Crystal & Space group & Case & experimental value & Functional & Remark & Result \\
\hline
Mn$_{4}$SeTe$_{3}$ & Pmm2 & - & - & DFT-LDA & - & largest on-site spin moment 3.384 Bohr magnetons \\
barium calcium manganese oxide (BaCa$_{2}$Mn$_{2}$O$_{7}$) & Cmcm & - & - & r²SCAN & - & largest on-site spin moment 2.770 Bohr magnetons \\
strontium titanium chromium oxide (SrTi$_{2}$Cr$_{2}$O$_{9}$) & Pmmn & - & - & PBE+U & - & largest on-site spin moment 2.130 Bohr magnetons \\
PbFe2ZrO6 & R3 & -1% uniaxial strain along [0001] & - & GGA-PBE & - & largest on-site spin moment 3.734 Bohr magnetons; E$_{strained}$ − E$_{unstrained}$ 0.587 meV/atom; uniaxial stress (+ tensile, − compressive) -1.291 GPa \\
CrCo10Cu4Sn5 & R-3m & - & - & GGA-PBE & - & largest on-site spin moment 2.280 Bohr magnetons \\
europium yttrium oxide (EuY$_{2}$O$_{4}$) & Fd$\bar{3}$m & - & - & PBE+U & - & largest on-site spin moment 6.710 Bohr magnetons \\
lead iron oxide (Pb$_{4}$Fe$_{6}$O$_{13}$) & Fmm2 & - & - & PBE+U & - & largest on-site spin moment 4.190 Bohr magnetons \\
barium lanthanum manganese oxide (Ba$_{2}$La$_{2}$MnO$_{6}$) & I4/mmm & -1% uniaxial strain along [110] & - & GGA-PBEsol & - & largest on-site spin moment 3.445 Bohr magnetons; E$_{strained}$ − E$_{unstrained}$ 0.761 meV/atom; uniaxial stress (+ tensile, − compressive) -1.380 GPa \\
scandium gold iron oxide (ScAu$_{2}$FeO$_{4}$) & C2/m & +1% biaxial strain in the (001) plane & - & PBE0 & - & largest on-site spin moment 4.207 Bohr magnetons \\
Mn2O3 & R-3c & spins ferromagnetic & Mn2O3 (Pbca): ordered moment = 3.1 μB (for Mn, 2 K, neutron powder diffraction) & PBE+U & - & largest on-site spin moment 3.405 Bohr magnetons \\
CeRuPO & P4/nmm & at 20 GPa & - & GGA-PBE & doubtful: the run may have ended in a false, metastable or unconverged electronic or spin state & largest on-site spin moment 0.000 Bohr magnetons \\
gadolinium iridium rhodium germanide (Gd$_{4}$Ir$_{6}$RhGe$_{6}$) & Im$\bar{3}$m & - & - & PBE+U & - & largest on-site spin moment 6.880 Bohr magnetons \\